With DFT-PBEsol, we obtain for Al2CoMo [P4/mmm] (remark: not the ground state; doubtful) a DOS within ~0.2 eV of EF of 0.867 states/eV per atom, an avg. Fermi velocity vF of 2.731 10⁵ m/s, a GH of 78.48 GPa, an E_VRH of 206.2 GPa, an elastic constant C11 of 268.6 GPa and an elastic constant C12 of 140.7 GPa.
Calculations on Ir2LaGeSi [I4mm] with hybrid DFT (HSE06) yield a DOS within ~0.2 eV of EF of 0.246 states/eV per atom.
With hybrid DFT (HSE06), we obtain for ordered W0.625Mo0.375 [Im-3m] (lattice parameters set to Ta5Mo3 values) a DOS within ~0.2 eV of EF of 0.378 states/eV per atom.
With DFT-PBEsol, we obtain for Lu2NS [R3m] a DOS within ~0.2 eV of EF of 0.381 states/eV per atom, an avg. Fermi velocity vF of 4.330 10⁵ m/s, a GH of 96.49 GPa, an E_VRH of 234.4 GPa, an elastic constant C11 of 251.0 GPa and an elastic constant C12 of 75.87 GPa.
With SCAN+rVV10, we obtain for manganese aluminum (MnAl) [Cmcm] a DOS within ~0.2 eV of EF of 0.537 states/eV per atom, an avg. Fermi velocity vF of 4.950 10⁵ m/s, an electron spin polarization in an energy window around EF of -36.05 % and a maximum spin magnetic moment on a single atom of 3.264 Bohr magnetons. Experiment gives MnAl (τ, P4/mmm) an ordered moment of 1.94 μB (for Mn).
Calculations on Ti2W3 [R-3m] (+2% biaxial strain in the (0001) plane) with DFT (r2SCAN) yield a DOS within ~0.2 eV of EF of 1.121 states/eV per atom, a strain energy of 11.92 meV/atom and an average in-plane normal stress (+ tensile, − compressive) of 5.724 GPa.
Calculations on CdCuAs [P6_3mc] (lattice parameters set to CuZnAs values) with LAK yield a DOS within ~0.2 eV of EF of 0.048 states/eV per atom.
With vdW-DF-cx, we obtain for MoWTaAs3 [R3] (lattice parameters set to TaWMoP3 values) a DOS within ~0.2 eV of EF of 0.487 states/eV per atom.
With hybrid DFT (HSE06), we obtain for NbMo7 [Cmmm] a DOS within ~0.2 eV of EF of 0.446 states/eV per atom.
Calculations on CdSb2 [I4122] with optB88-vdW yield a DOS within ~0.2 eV of EF of 0.189 states/eV per atom.
With DFT-PBEsol, we obtain for NbRu2Al [Fm-3m] (+1% biaxial strain in the (001) plane) a DOS within ~0.2 eV of EF of 0.079 states/eV per atom, a strain energy of 4.117 meV/atom and an average in-plane normal stress (+ tensile, − compressive) of 4.572 GPa.
With HSE03, we obtain for AlCuAg2 [P4mm] a DOS within ~0.2 eV of EF of 0.237 states/eV per atom and an avg. Fermi velocity vF of 10.53 10⁵ m/s.
With vdW-DF3-opt2, we obtain for L12 AlCu3 a DOS within ~0.2 eV of EF of 0.296 states/eV per atom and an avg. Fermi velocity vF of 10.67 10⁵ m/s.
With DFT (LDA), we obtain for MoNi2Al [P4/mmm] a DOS within ~0.2 eV of EF of 0.825 states/eV per atom.
With WC, we obtain for CuGePTe [R3m] a DOS within ~0.2 eV of EF of 0.328 states/eV per atom and an avg. Fermi velocity vF of 4.395 10⁵ m/s.
Calculations on CoHf2 [I4/mcm] with DFT (r2SCAN) yield a DOS within ~0.2 eV of EF of 0.945 states/eV per atom.
Calculations on Nb8Ag [I4/mmm] (+0.5% biaxial strain in the (001) plane) with DFT (r2SCAN) yield a DOS within ~0.2 eV of EF of 0.938 states/eV per atom, a strain energy of 0.707 meV/atom and an average in-plane normal stress (+ tensile, − compressive) of 1.131 GPa.
With SCAN, we obtain for Zr2BTe [R-3m] a DOS within ~0.2 eV of EF of 0.419 states/eV per atom and an avg. Fermi velocity vF of 5.080 10⁵ m/s.
With WC, we obtain for beta-Sn [I41/amd] (+1.5% uniaxial strain along [100]) a DOS within ~0.2 eV of EF of 0.487 states/eV per atom and an avg. Fermi velocity vF of 12.47 10⁵ m/s.
Calculations on Hg5Cu [P4/mmm] with DFT-PBEsol yield a DOS within ~0.2 eV of EF of 0.337 states/eV per atom.
With mBEEF, we obtain for GaAgSc [P-6m2] a DOS within ~0.2 eV of EF of 0.650 states/eV per atom and an avg. Fermi velocity vF of 4.600 10⁵ m/s.
With DFT (r2SCAN), we obtain for hcp nickel (under +3% shear between [1-100] and [11-20]) a DOS within ~0.2 eV of EF of 1.504 states/eV per atom, an avg. Fermi velocity vF of 2.581 10⁵ m/s, an electron spin polarization in an energy window around EF of -80.73 %, a maximum spin magnetic moment on a single atom of 0.734 Bohr magnetons, a strain energy of 3.502 meV/atom and a shear component of the stress tensor of 3.570 GPa. When unstrained Ni (Fm-3m) is measured, the ordered moment is 0.6 μB (for Ni, reduced to saturation at 0 K).
Calculations on B19 RhMo [Pmma] (under +3% shear between [100] and [001]) with optB88-vdW yield a DOS within ~0.2 eV of EF of 0.803 states/eV per atom, an avg. Fermi velocity vF of 4.828 10⁵ m/s, a strain energy of 4.483 meV/atom and a shear component of the stress tensor of 3.372 GPa.
Calculations on AlNi2 [Fd-3m] with hybrid DFT (HSE06) yield a DOS within ~0.2 eV of EF of 0.589 states/eV per atom.